Simulation summary

PET-OMAD-S (machine-learned potential) gives BiNi2Y5 [I4/mcm] (-2.4% equibiaxial strain in (001)) a cell volume per atom of 24 A^3/atom.
GGA-PBE predicts that Ga3N2P [P3m1] (-1% biaxial strain in the (0001) plane) has an electronic density of states near the Fermi level (within about 0.4 eV) of 0.059 states/eV per atom, an elastic strain energy of 2.550 meV/atom and an average in-plane normal stress (+ tensile, − compressive) of -2.593 GPa.
PBE0@PBE gives Zr7P4O8 [P-1] a theoretical bandgap of 2.0 eV.
HSE gives In4Se3S [R3m] (at 1 GPa) a theoretical bandgap of 0.8 eV.
GGA-PBE predicts that W4BO [I-4m2] has a cell volume per atom of 13 A^3/atom.
PBE+SOC gives RuSe2 [Pa-3] (remark: doubtful: it includes the strain energy of another functional's geometry) a ΔEf of -0.4 eV/atom. When it is measured, the formation enthalpy is -160 kJ/mol (at 298 K, from decomposition pressures).
GGA-PBEsol predicts that Nb6CN2 [P312] has a mass density of 8.276 g cm⁻³, a mean nearest-neighbour distance of 2.152 Å, a unit cell dimension a of 5.301 Å, a unit-cell parameter c of 4.925 Å and a mean Nb-site bond distance (CN = 3) of 2.156 Å.
GGA-PBE predicts that Ag2Cu7Sn2Bi [P3m1] has a unit cell dimension a of 4.511 Å, a unit-cell parameter c of 11.15 Å, a mass density of 9.354 g cm⁻³ and a mean nearest-neighbour distance of 2.689 Å.
rev-vdW-DF2 predicts that Hf2TiSe4Te2 [P3m1] (+1.6% biaxial strain in the (0001) plane) has a cell volume per atom of 27 A^3/atom.
PBE+D3(BJ) predicts that Zn2MgO3 [P-3m1] (+1.5% equibiaxial strain in (0001)) has an elastic strain energy of 4.305 meV/atom and an average in-plane normal stress (+ tensile, − compressive) of 4.695 GPa.
rVV10 gives Ca2OsNaO6 [Fm-3m] a cell volume per atom of 13 A^3/atom.
r²SCAN predicts that TaTiC2 [P4/mmm] has a mass density of 9.814 g cm⁻³, a mean nearest-neighbour distance of 2.200 Å, a unit cell dimension a of 3.118 Å, a unit-cell parameter c of 4.400 Å and a mean Ti-site bond distance (CN = 6) of 2.203 Å.